tetragonal Pt6AlGe in I-42m / PBEsol (remark: without LO-TO splitting) / highest optical phonon frequency at Γ 309 cm^-1
rhombohedral BeHg2ZnTe4 in R3m, +1.2% (10-10) biaxial strain / r2SCAN (remark: without LO-TO splitting) / highest optical phonon frequency at Γ 449 cm^-1
tetragonal Ag3AsS4 in I-42m / r2SCAN (remark: without LO-TO splitting) / highest optical phonon frequency at Γ 361 cm^-1
trigonal LiInTe2 in P-3m1, under 2 GPa pressure / r2SCAN (remark: without LO-TO splitting) / highest optical phonon frequency at Γ 261 cm^-1
cubic Cu3In in Pm-3m / LDA (remark: without LO-TO splitting) / highest optical phonon frequency at Γ 222 cm^-1
tetragonal GaB2N2P in I-4m2, under 9 GPa pressure / r2SCAN (remark: without LO-TO splitting) / highest optical phonon frequency at Γ 977 cm^-1
tetragonal Zr6WPt in I4/mmm, same cell size and shape as Nb6WPt / r2SCAN (remark: without LO-TO splitting) / highest optical phonon frequency at Γ 245 cm^-1
trigonal Zn6S2SeTe3 in P3m1 / PBEsol (remark: without LO-TO splitting) / highest optical phonon frequency at Γ 322 cm^-1
Mg6Ga3Si2Ge in C2, -1.6% biaxial strain in the (001) plane / PBEsol (remark: without LO-TO splitting) / highest optical phonon frequency at Γ 347 cm^-1
rhombohedral Sc2InAlN4 in R-3m / PET-OMAD-S (machine-learned potential) (remark: without LO-TO splitting) / highest optical phonon frequency at Γ 665 cm^-1
tetragonal HfRh2Fe in P4/mmm / MACE-MPA-0 (machine-learned potential) (remark: not the ground state; without LO-TO splitting) / highest optical phonon frequency at Γ 198 cm^-1
rhombohedral VCo3Si4 in R3 / PBEsol (remark: without LO-TO splitting) / highest optical phonon frequency at Γ 458 cm^-1
trigonal K2Mg2Si2O7 in P-31m / PBEsol (remark: without LO-TO splitting) / highest optical phonon frequency at Γ 915 cm^-1
monoclinic HgZn2CdSSe3 in Cm, -0.75% (001) biaxial strain / Stillinger-Weber (force field) (remark: without LO-TO splitting) / highest optical phonon frequency at Γ 425 cm^-1
cubic ScAgCd2 in Fm-3m / PBEsol (remark: without LO-TO splitting) / highest optical phonon frequency at Γ 213 cm^-1
orthorhombic TiPS in Immm / HSE06 (remark: without LO-TO splitting) / highest optical phonon frequency at Γ 481 cm^-1
trigonal ordered In0.25Al0.75P in P3m1 / PBEsol (remark: without LO-TO splitting) / highest optical phonon frequency at Γ 451 cm^-1
tetragonal Sr4Zn in I4/mmm / PBEsol (remark: without LO-TO splitting) / highest optical phonon frequency at Γ 113 cm^-1
ScMgAl in Imma / PBEsol (remark: without LO-TO splitting) / highest optical phonon frequency at Γ 441 cm^-1
orthorhombic BeCdZn2S4 in Amm2 / vdW-DF2 (remark: without LO-TO splitting) / highest optical phonon frequency at Γ 443 cm^-1
BaSrSe2O6 in R-3, +0.5% uniaxial strain along [1-100] / PBEsol (remark: without LO-TO splitting) / highest optical phonon frequency at Γ 767 cm^-1
monoclinic Ag2CdGeSeTe3 in Cm, +2% [100] uniaxial strain / r2SCAN (remark: without LO-TO splitting) / highest optical phonon frequency at Γ 236 cm^-1
orthorhombic ordered In0.5Ga0.5P in Cmmm / PBEsol (remark: without LO-TO splitting) / highest optical phonon frequency at Γ 375 cm^-1 [experimental value: In0.5Ga0.5P (alloy, F-43m): highest zone-centre phonon 372 cm⁻¹ (infrared transmission)]
tetragonal Hf4RhGa in P4/mmm / PBEsol (remark: without LO-TO splitting) / highest optical phonon frequency at Γ 183 cm^-1
rhombohedral ordered AlP0.6Sb0.4 in R3m / PET-OMat-S (machine-learned potential) (remark: without LO-TO splitting) / highest optical phonon frequency at Γ 428 cm^-1
tetragonal LaAgZnGa2 in I-4m2 / MACE-MPA-0 (machine-learned potential) (remark: without LO-TO splitting) / highest optical phonon frequency at Γ 204 cm^-1
rhombohedral ordered Zn0.25Cd0.75Te in R3m / Stillinger-Weber (force field) (remark: without LO-TO splitting) / highest optical phonon frequency at Γ 261 cm^-1
HfPt2Ga in P63/mmc / r2SCAN (remark: without LO-TO splitting) / highest optical phonon frequency at Γ 223 cm^-1
tetragonal GaBP2 in P-4m2, +0.5% [001] uniaxial strain / r2SCAN (remark: without LO-TO splitting) / highest optical phonon frequency at Γ 682 cm^-1
orthorhombic Ti2TaGe2Si4 in C222 / PBEsol (remark: without LO-TO splitting) / highest optical phonon frequency at Γ 403 cm^-1
Li5NBr2 in Immm, +3.38% shear strain between [010] and [100] / PBEsol (remark: without LO-TO splitting) / highest optical phonon frequency at Γ 660 cm^-1
rhombohedral YTlSTe in R3m / LDA (remark: without LO-TO splitting) / highest optical phonon frequency at Γ 224 cm^-1